Calculated properties

| formula | symmetry | system | lab value | functional | remark | result |
|---|---|---|---|---|---|---|
| HfPtS2Se2 | P3m1 | +1% uniaxial strain along [1-100] | - | MACE-MPA-0+D3(BJ) (machine-learned potential) | - | V/N 21.5 Å³/atom |
| Pd2GeSi2 | I4/mmm | - | - | DFT (PBEsol) | - | V/N 16.0 Å³/atom |
| rocksalt LiCl | - | +2% biaxial strain parallel to (111) | - | DFT-LDA | - | energy relative to the unstrained structure 3.165 meV per atom; average in-plane stress (σ_xx + σ_yy)/2 (tensile > 0) 1.615 GPa |
| Li2Co3VO8 | R-3m | - | - | PET-MAD-S 1.6 (machine-learned potential) | - | V/N 9.1 Å³/atom |
| Nb4CN2 | I4/mmm | -1.5% biaxial strain parallel to (001) | - | DFT (PBE) | - | N(E) within ~0.2 eV of E_F 0.474 states/eV per atom; energy relative to the unstrained structure 11.45 meV per atom; average in-plane stress (σ_xx + σ_yy)/2 (tensile > 0) -10.01 GPa |
| Ba4VO6 | R-3c | - | - | PBE+U | - | V/N 17.6 Å³/atom |
| In2GaAlO6 | R3 | +3% biaxial strain parallel to (10-10) | - | DFT (PBEsol) | - | V/N 11.3 Å³/atom |
| SnHfO4 | Pmn21 | in the SnGeO4 lattice | - | DFT (PBEsol) | doubtful: the cells may differ in a second way, such as a distortion that only some of them made, so their differences needn't come from the stated change | calculated minimum direct band gap 3.847 eV |
| LiNbO3 | P4mm | +3.38% shear, axes [001] and [110] | unstrained LiNbO3 (R3c): smallest direct gap 3.8 eV (single crystal, optical absorption) | GW (G0W0 from PBE) | - | calculated minimum direct band gap 4.217 eV |
| Mg4Ta2S9 | P-3c1 | - | - | MACE-MPA-0 (machine-learned potential) | - | V/N 20.4 Å³/atom |
| Ni2PClBr2 | - | ultrathin sheet, uniaxial strain of -3% in the sheet plane, transverse to the shortest primitive vector | - | RPBE | - | N(E) within ~0.2 eV of E_F 0.412 states/eV per atom; spin polarisation in the vicinity of the Fermi level 1.42 %; largest atomic spin magnetic moment 0.834 Bohr magnetons; uniaxial stress (tension positive) -1.611 N/m |
| MnBi | P63/mmc | at 1.5 gigapascals | MnBi (P63/mmc) at ambient pressure: volume 24.50 Å³/atom (diffraction) | DFT-LDA | - | V/N 20.0 Å³/atom |
| Ta2Nb2MoC5 | R-3m | +2% biaxial strain parallel to (0001) | - | DFT (PBE) | - | N(E) within ~0.2 eV of E_F 0.437 states/eV per atom; energy relative to the unstrained structure 15.47 meV per atom; average in-plane stress (σ_xx + σ_yy)/2 (tensile > 0) 10.87 GPa |
| Sc2GaAlN4 | P4/mmm | - | - | vdW-DF-cx | - | calculated energy band gap 0.26 eV |
| PbSbAsO6 | P312 | +2% biaxial strain in the (0001) plane, other dimensions held | - | HSE06@PBE | - | calculated energy band gap 2.82 eV |
| Sr2TiSnO6 | P4/mmm | - | - | DFT (PBE) | - | effective mass of electrons 0.68 m0 |
| Ge3C | P63mc | - | - | GFN1-xTB (tight binding) | - | elastic stiffness constant C33 205.5 GPa; elastic stiffness constant C44 35.59 GPa; Poisson's ratio (Hill) 0.350; theoretical Vickers hardness (H_v, empirical model) 4.777 GPa; longitudinal acoustic velocity (polycrystalline average) 5.168 km s⁻¹; transverse elastic wave velocity in the polycrystal 2.481 km s⁻¹ |
| MnFe3Pd2Ni2 | P4mm | - | - | PET-OMat-S (machine-learned potential) | - | frequency of the lowest Γ-point optical mode (negative values denote imaginary frequencies) 71.60 cm⁻¹ |
| Sr2Hf2SiCl5 | Immm | - | - | vdW-DF2 | - | V/N 27.1 Å³/atom |
| GaS | - | ultrathin sheet, biaxial in-plane strain ε = +4.5% | - | PBE0@PBE | - | calculated minimum direct band gap 3.039 eV |
| LaTe | Fm-3m | on the lattice of LaSe | - | DFT-LDA | - | N(E) within ~0.2 eV of E_F 0.465 states/eV per atom; Fermi velocity averaged over the Fermi surface 9.593 10⁵ m/s; elastic stiffness constant C11 369.1 GPa; elastic stiffness constant C12 26.10 GPa; elastic stiffness constant C44 0.18 GPa |
| ordered In0.375Ga0.625Sb | Pm | +0.5% uniaxial strain parallel to [001] | - | DFT (PBE) | - | longest Ga–X distance (X = first-shell neighbor) 2.761 angstrom; average Poisson strain -0.105 % |
| Ba2LaCu3O7 | Pmmm | - | - | DFT (PBEsol) | doubtful | N(E) within ~0.4 eV of E_F 0.339 states/eV per atom |
| HgZnSeTe | P3m1 | +1.5% biaxial strain parallel to (11-20) | - | DFT (PBEsol) | - | relative change in the (11-20) interplanar spacing -1.395 % |